## matlockite-type SrClF
PBE0 results
calculated smallest direct gap: 8.11 eV

## β-SeCl4
r²SCANh results
calculated smallest direct gap: 3.94 eV

## AgGaTe2 (I-42d)
HSE06, corrected for spin-orbit coupling results
calculated smallest direct gap: 0.96 eV
measured: band gap = 1.32 eV (chalcopyrite, direct)

## LiSrAl3N4 (P-1)
vdW-DF3-opt2 results
calculated smallest direct gap: 3.14 eV

## CdCl2-type CoCl2, at the r2SCAN+U+rVV10 geometry
r²SCANh results
calculated smallest direct gap: 3.46 eV
measured: optical gap = 3.35 eV (single crystal, charge-transfer absorption edge)

## Rb(H2SeO3)(HSeO3) (P212121), geometry optimized with r2SCAN
PBEsol-1/2 results
calculated smallest direct gap: 5.41 eV
measured: optical gap = 4.84 eV (single crystal, 293 K, optical absorption edge)

## argyrodite-type Ag7AsS6
r²SCANh results
calculated smallest direct gap: 1.49 eV

## Gd2CuO4 (I4/mmm)
HSEsol results
calculated smallest direct gap: 2.96 eV

## orthorhombic ZnSiN2
DFT (PBEsol) results
calculated smallest direct gap: 3.60 eV

## IrSe2 (Pnma), geometry optimized with r2SCAN
G₀W₀@r²SCAN results
calculated smallest direct gap: 0.88 eV

## rock-salt CoO
BEEF-vdW results
calculated smallest direct gap: 0.55 eV

## Ba2HgS5 (Pnma)
revTPSS results
calculated smallest direct gap: 1.89 eV

## SrIn2O4 (Pnma), geometry optimized with r2SCAN
an optimally tuned hybrid with spin-orbit coupling results
calculated smallest direct gap: 4.12 eV
measured: band gap = 3.6 eV (tunnel structure)

## rutile OsO2
r²SCANh results
calculated smallest direct gap: 0.27 eV

## scheelite-type CaWO4, geometry optimized with r2SCAN
mTASK results
calculated smallest direct gap: 5.36 eV

## NaBO2 (R-3c)
B3LYP results
calculated smallest direct gap: 6.14 eV

## Rb3Ta2AsS11 (Cc), structure relaxed with r2SCAN+rVV10
evGW0 results
calculated smallest direct gap: 3.59 eV
measured: optical gap = 2.21 eV (powder, electronic absorption spectroscopy)

## CsBiGeS4 (P21/c), structure relaxed with r2SCAN+rVV10
evGW0 results
calculated smallest direct gap: 3.34 eV

## antifluorite Na2Se (Fm-3m)
B3LYP results
calculated smallest direct gap: 3.32 eV

## tetragonal LiYF4
LAK results
calculated smallest direct gap: 8.67 eV
measured: band gap = 10.48 eV

## HfGeO4 (I41/a)
B3LYP results
calculated smallest direct gap: 6.47 eV

## wolframite-type MnMoO4
B3LYP results
calculated smallest direct gap: 3.13 eV

## Tl2Cd2(SO4)3 (P213)
SCAN results
calculated smallest direct gap: 4.98 eV

## La2MgTiO6 (P21/c), on the r2SCAN structure
DD-r²SCANH with spin-orbit coupling results
calculated smallest direct gap: 5.60 eV

## α-FeP4 (P21/c)
r2SCAN meta-GGA results
calculated smallest direct gap: 1.26 eV
measured: band gap = 0.32 eV (monoclinic, 300 K, thermal gap, twice the resistivity activation energy, resistivity vs temperature)

## In2Te3 (Imm2), structure relaxed with r2SCAN+rVV10
r²SCAN0 results
calculated smallest direct gap: 1.82 eV
measured: In2Te3 (F-43m): smallest direct gap = 1.14 eV (298 K)

## melilite-type Sr2MgSi2O7, geometry optimized with r2SCAN
GLLB-SC results
calculated smallest direct gap: 8.74 eV

## Sr2Si5N8 (Pmn21)
r²SCAN0 results
calculated smallest direct gap: 5.58 eV
measured: optical gap = 4.4 eV (approximate, reflection spectrum)

## B3 BeS
r²SCAN0 results
calculated smallest direct gap: 7.90 eV

## InP, structure relaxed with r2SCAN+rVV10
r²SCANh results
calculated smallest direct gap: 1.55 eV
measured: band gap = 1.34 eV (zincblende, 300 K, direct)

## CaAlSiN3 (Cc), geometry optimized with r2SCAN
PBE0 results
calculated smallest direct gap: 5.50 eV
measured: CaAlSiN3 (orthorhombic, Cmc21): band gap = 4.91 eV

## spinel Sn3N4
HSE06 hybrid DFT results
calculated smallest direct gap: 1.77 eV
measured: band gap = 1.6 eV (γ, spinel, direct, approximate)